Simulation summary

When Hf2TiN2 (C2/m, no. 12) is calculated with rev-vdW-DF2, the average volume per atom is 13.0 Å³/atom.

We ran DFT-PBEsol on SrGa2Se2Te2 (Cccm, no. 66) and found that its E_f is -0.87 eV per atom.

We ran DFT-r2SCAN on CdZn3Se2Te2 (Pm, no. 6) ((010) biaxial strain, ε = -3.6%) and found that its average volume per atom is 26.0 Å³/atom.

We ran DFT-PBEsol on Ga2Al2P3Sb (R3m, no. 160) (+4.5% shear, axes [0001] and [1-100]) (remark: without LO-TO splitting) and found that its highest phonon wavenumber at q = 0 (without LO–TO splitting) is 433 1/cm.

We ran DFT-r2SCAN on barium magnesium fluoride (Cmcm, no. 63) and found that its E_f is -4.01 eV per atom.

When Nb2TiSiC4 (P3m1, no. 156) is calculated with DFT-r2SCAN, the density of states within about 0.2 eV of the Fermi energy is 0.460 states/eV per atom.

When In7PAs6 (R3m) (+2% uniaxial strain along [11-20]) is calculated with SevenNet-0+D3(BJ) (machine-learned potential), the strain energy is 1.767 meV per atom and the uniaxial tensile stress (negative in compression) is 0.974 GPa.

We ran DFT-HSE06 on zirconium disilicide (P6422, no. 181) and found that its calculated band-gap energy is 0.00 eV. In experiments on ZrSi2 (Cmcm), the band gap is 0 eV (metallic, no gap).

We ran DFT-PBEsol on zinc thioaluminate (P-42m, no. 111) and found that its total (electronic + ionic) dielectric constant is 8.3.

We ran DD-RSH-CAM on BaAl2Te4 (I422, no. 97) and found that its calculated band-gap energy is 2.52 eV.

When Hf4CuZnN2 (P-6m2, no. 187) is calculated with DFT-PBEsol, the density of states within about 0.2 eV of the Fermi energy is 0.604 states/eV per atom.

When MgAlIn2 (I-4m2, no. 119) ((001) biaxial strain, ε = -3%) is calculated with DFT-HSE06, the average volume per atom is 21.6 Å³/atom.

We ran PBEsol+DMFT on LiNi7 (Fm-3m, no. 225) (in the unit cell of PtNi7) and found that its largest persistent d-electron local moment in the paramagnet is 0.355 μB, its max. instantaneous d moment is 1.036 μB and its mass enhancement m*/m is 2.512.

When tungsten (Ibam, no. 72) is calculated with DFT-r2SCAN, the theoretical density is 18.73 g/cm³, the average nearest-neighbour interatomic distance is 2.613 Å, the length of lattice vector a is 4.601 Å, the length of lattice vector b is 8.179 Å, the c is 5.196 Å and the mean radius of the first coordination shell around the tungsten site is 2.816 Å. As measured, W (A2, Im-3m) has a density of 19.35 g/cm³.

We ran rVV10 on NiC2N2SeS (Cm, no. 8) (uniaxial strain ε = -1.5% along [010]) and found that its magnetic moment per atom is 0.29 μ_B/atom.

When AgIn2PSe2 (I-4m2, no. 119) is calculated with DFT (LDA) (remark: without LO-TO splitting), the highest phonon wavenumber at q = 0 (without LO–TO splitting) is 318 1/cm.

When Pd3Ni3Ge2Si (P-62m, no. 189) is calculated with DFT-HSE06, the density of states within about 0.2 eV of the Fermi energy is 0.199 states/eV per atom.

We ran DFT-PBEsol on InAl2B2As5 (R3m, no. 160) and found that its calculated band-gap energy is 0.00 eV.

We ran r2SCAN+rVV10 on LiTlS (P4/nmm, no. 129) and found that its theoretical density is 6.304 g/cm³, its average nearest-neighbour interatomic distance is 2.656 Å, its length of lattice vector a is 3.922 Å, its c is 8.334 Å and its average distance from the Li site to its 8 nearest neighbors is 2.598 Å.

When CaZrP (P4/nmm) is calculated with OFR2, the average volume per atom is 21.7 Å³/atom.

When SnGeSi4 (Cm, no. 8) is calculated with DFT-PBEsol, the transverse elastic wave velocity in the polycrystal is 3.670 km/s and the Debye temperature Θ_D from the average sound velocity is 428.9 K.

When K2PdH6 (Fm-3m, no. 225) is calculated with PET-OMAD-S (machine-learned potential), the lowest zone-center optical phonon frequency (negative if imaginary) is 113.8 1/cm.

We ran optB86b-vdW on Hf6NiSb2 (P-62m, no. 189) and found that its density of states within about 0.2 eV of the Fermi energy is 0.616 states/eV per atom.

When Y2Ti3MnAl4C2 (Fmmm, no. 69) is calculated with r2SCAN+rVV10 (remark: not the ground state), the magnetic moment per atom is 0.21 μ_B/atom.

We ran rVV10 on Pb2PtS6 (C2/m, no. 12) and found that its lowest zone-center optical phonon frequency (negative if imaginary) is 45.30 1/cm.

We ran PET-OMat-S (machine-learned potential) on ScZr4NbSi4 (P4/m) and found that its average volume per atom is 18.3 Å³/atom.

When Pb2ZnSe3 (Cc, no. 9) is calculated with DFT-HSE06 (remark: without LO-TO splitting), the highest phonon wavenumber at q = 0 (without LO–TO splitting) is 202 1/cm.

We ran MACE-MPA-0+D3(BJ) (machine-learned potential) on Hg6SeS5 (P1, no. 1) and found that its average volume per atom is 24.4 Å³/atom.

We ran DFT-HSE06 on Cu3Al5 (Pmm2) (remark: doubtful: it includes the strain energy of another functional's geometry) and found that its E_f is -0.08 eV per atom.

When cubic Pt3Al ((110) biaxial strain, ε = -1.6%) is calculated with CHGNet 0.3.0 (machine-learned potential), the lowest zone-center optical phonon frequency (negative if imaginary) is 31.99 1/cm.

When K2NiF4-type dicalcium silicate (uniaxial strain ε = +1.6% along [110]) is calculated with MACE-MPA-0+D3(BJ) (machine-learned potential), the average volume per atom is 10.8 Å³/atom. In experiments on unstrained Ca2SiO4 (P21/c), the volume is 12.36 Å³/atom (diffraction).

We ran DFT-r2SCAN on Sr2PdPtCd6 (Amm2, no. 38) and found that its lowest zone-center optical phonon frequency (negative if imaginary) is 43.69 1/cm.